La2RuY2 [#12] by DFT-r2SCAN => free-carrier plasma frequency 2.12 eV, √⟨v_F²⟩ 2.47 ×10⁵ m/s, ρλ 28.7 ×10⁻¹⁶ Ω m², ωp,min 1.79 eV, plasma frequency along the direction where it is highest 2.39 eV, resistivity scaling figure of merit ρλ for the best axis 22.4 ×10⁻¹⁶ Ω m²
Br8Cs3Mn2Tl [#164] by r²SCAN+U+rVV10 => VBM-referenced center of mass of the occupied Mn 3d partial DOS -3.00 eV, Br 4p electron count per atom (filled states) 5.6, VBM-referenced center of mass of the occupied Br 4p partial DOS -1.67 eV
InRuF6 [C2/m] by r²SCAN+rVV10 => mean net atomic charge of In from Bader analysis 2.21 e, mean net atomic charge of Ru from Bader analysis 1.85 e, mean net atomic charge of F from Bader analysis -0.68 e
Ag2GaS4Y [#1] by r²SCAN shifted to the HSE06 gap => calculated excess of the optical onset over the energy gap 0.57 eV, optical absorption edge at 10 μm⁻¹ (direct transitions only) 3.31 eV, α at 589 nm (direct transitions only) 0.50 per μm, ideal solar cell efficiency for a 0.5 μm thick absorber with direct absorption only 16.0 %
Cl6SrZn2 [#15] by r²SCAN+rVV10 => mean net atomic charge of Sr from Bader analysis 1.65 e, mean net atomic charge of Zn from Bader analysis 1.18 e, mean net atomic charge of Cl from Bader analysis -0.67 e
AlNa4O6Sb [#5] by DFT-r2SCAN => electron DOS effective mass 0.42 m0, NC (300 K) 6.8e+18 cm⁻³, splitting between the lowest and second-lowest conduction bands 3.78 eV, hole eff. mass 11 m0, valence-band density-of-states effective mass 20 m0, effective density of states at the valence band edge at room temperature 2.2e+21 cm⁻³
B5Ba2Ru3 [#5] by DFT-r2SCAN => σ_abs/V for a small spherical nanoparticle in water at λ = 400–700 nm 13 μm²/μm³, σ_abs/V for a small spherical nanoparticle in water at λ = 700–1350 nm 5.8 μm²/μm³
Al3Sc4 [#191] by DFT-r2SCAN => free-carrier plasma frequency 4.06 eV, √⟨v_F²⟩ 3.49 ×10⁵ m/s, ρλ 11.1 ×10⁻¹⁶ Ω m², ωp,min 3.87 eV, plasma frequency along the direction where it is highest 4.15 eV, resistivity scaling figure of merit ρλ for the best axis 10.7 ×10⁻¹⁶ Ω m²
Cu2Fe7Sc3 [#166] by DFT-r2SCAN => elastic stiffness constant C11 187 GPa, elastic stiffness constant C12 88.1 GPa, elastic stiffness constant C13 70.9 GPa, elastic stiffness constant C33 217 GPa, elastic stiffness constant C44 51.1 GPa, elastic stiffness constant C14 8.0 GPa
FeIrZn [#63] by DFT-r2SCAN => Fe 3d projected DOS at the Fermi level (states/eV per Fe atom) 0.73, Ir 5d projected DOS at the Fermi level (states/eV per Ir atom) 0.34, Zn 3d projected DOS at the Fermi level (states/eV per Zn atom) 0.011
BeCaHP [#156] by r²SCAN shifted to the HSE06 gap => refractive index for 589 nm light polarised normal to the c axis 2.97, c-axis refractive index at 589 nm 2.89
Ir2RuZr3 [#65] by DFT-r2SCAN => intensity reflection coefficient at 450 nm 48 %, intensity reflection coefficient at 550 nm 51 %, intensity reflection coefficient at 633 nm 54 %, intensity reflection coefficient at 650 nm 54 %
Al3Ti6Zn [#11] by DFT-r2SCAN => enthalpy of formation -0.3 eV per atom
FeTi2O2(PO4)2 [P21/c] by r²SCAN+U shifted to the HSE06 gap => long-wavelength limit of the optical refractive index n∞ 1.95, high-frequency relative permittivity 3.81, optical constant n at 589 nm 2.02, long-wavelength refractive-index anisotropy 0.196, 589 nm birefringence 0.222, optical absorption edge at 1 μm⁻¹ (direct transitions only) 2.72 eV
Br6PbRb4 [#167] by r²SCAN+rVV10 => elastic stiffness constant C11 24.5 GPa, elastic stiffness constant C12 10.6 GPa, elastic stiffness constant C13 10.3 GPa, elastic stiffness constant C33 28.4 GPa, elastic stiffness constant C44 10.9 GPa, elastic stiffness constant C14 0.8 GPa
GaIrScZn [#216] by DFT-r2SCAN => mean net atomic charge of Sc from Bader analysis 1.52 e, mean net atomic charge of Ir from Bader analysis -1.62 e, mean net atomic charge of Zn from Bader analysis 0.08 e, mean net atomic charge of Ga from Bader analysis 0.02 e
Ba3O9Ta2Yb [#164] by DFT-HSE06 => calculated bandgap energy 0.8 eV
MgZn6Ga [Pmm2] by DFT-r2SCAN => mean net atomic charge of Mg from Bader analysis 1.56 e, mean net atomic charge of Zn from Bader analysis -0.25 e, mean net atomic charge of Ga from Bader analysis -0.03 e
NPdZr3 [#63] by DFT-r2SCAN => mean Bader basin volume V_Bader of Zr 15.5 Å3, mean Bader basin volume V_Bader of Pd 26.4 Å3, mean Bader basin volume V_Bader of N 12.7 Å3
AuCuRh2Sc4 [#166] by DFT-r2SCAN => NN Sc–Cu separation 2.77 Å, NN Sc–Rh separation 2.77 Å, NN Sc–Au separation 2.85 Å
Bi2MoZr6 [#189] by DFT-r2SCAN => modulus of elasticity in shear 43.8 GPa, Young modulus 116 GPa, Poisson's coefficient ν 0.32, ρ_calc 8.57 g cm⁻³, bulk modulus of elasticity 105 GPa, universal anisotropy 0.77
As3HfO12Ta [#161] by DFT-r2SCAN => Ta quadrupolar coupling magnitude 34.4 MHz, highest zero-field quadrupole resonance frequency of the Ta nuclei 7.38 MHz, electric field gradient (EFG) Vzz at arsenic nuclei -5.44 ×10²¹ V/m², quadrupole asymmetry parameter for arsenic 0.46, As quadrupolar coupling magnitude 40.9 MHz, highest zero-field quadrupole resonance frequency of the As nuclei 21.2 MHz
La4Pb3 [I-43d] by DFT-r2SCAN => enthalpy of formation -0.8 eV per atom; vs lab value: formation enthalpy = -489.1 kJ/mol (300 K, direct isoperibol calorimetry)
Tl3HgZn2F9 [P-3m1] by DFT-r2SCAN => calculated lowest direct bandgap 3.67 eV, calculated energy gap including spin-orbit interaction 3.48 eV